Simulation summary

When PbSiPAs (space group R3m) (at 2 GPa) is calculated with rev-vdW-DF2, the V/N is 22.7 Å3/atom. When tetragonal FeSi2 is calculated with DFT-PBEsol, the DOS within ~0.2 eV of EF is 0.379 states/eV per atom and the average band velocity magnitude at EF is 2.325 10⁵ m/s. We ran PBE+D3 on zinc-blende GaAs (space group F-43m) (remark: without LO-TO splitting) and found that its top zone-centre optical mode is 263 cm⁻¹. Experiment gives it a highest zone-centre phonon of 269.1 cm⁻¹ (polycrystal, 295 K, micro-Raman). When Eu2GaAl3 (space group R-3m) ((0001)-plane biaxial strain: -0.75%) is calculated with DFT-PBEsol, the a is 5.533 Å, the unit cell dimension c is 13.84 Å, the density ρ is 6.171 g cm⁻³, the ⟨dNN⟩ is 2.932 Å, the shortest Eu–neighbor distance in the first coordination shell is 3.243 Å and the longest Eu bond length in the first coordination shell is 3.495 Å. When Ba2TiPbO6 (space group Fm-3m) is calculated with DFT-PBEsol, the calculated energy band gap is 1.49 eV. We ran r2SCAN+D3(BJ) on MgZn7O8 (space group Pm) (-0.8% uniaxial strain parallel to [010]) and found that its conduction-band effective mass is 0.21 m₀. We ran rev-vdW-DF2 on Si4C3Ge (space group P3m1) and found that its V/N is 13.4 Å3/atom. When Zr4As5P3 (space group Pm) (+1.5% [010]/[100] shear strain) is calculated with DFT (LDA), the DOS within ~0.4 eV of EF is 0.189 states/eV per atom, the E_strained − E_unstrained is 1.505 meV per atom and the shearing stress (τ) is 1.818 GPa. We ran DFT (LDA) on Sc4In2GaAlN8 (space group Cm) (uniaxial [010] strain of +4.5%, laterally clamped) and found that its calculated energy band gap is 0.85 eV. We ran Stillinger-Weber (force field) on Hg2Zn2SeSTe2 (space group P3m1) and found that its V/N is 27.4 Å3/atom. When 2H-WSe2 ((0001)-plane biaxial strain: -2%) is calculated with PBE+D3(BJ), the conduction-band effective mass is 0.40 m₀. When cubic PbTiO3 is calculated with DFT-PBEsol (remark: without LO-TO splitting), the top zone-centre optical mode is 486 cm⁻¹. Measurements on PbTiO3 (tetragonal, P4mm) find a highest zone-centre phonon of 794 cm⁻¹ (single crystal, A1(LO3) mode, Raman).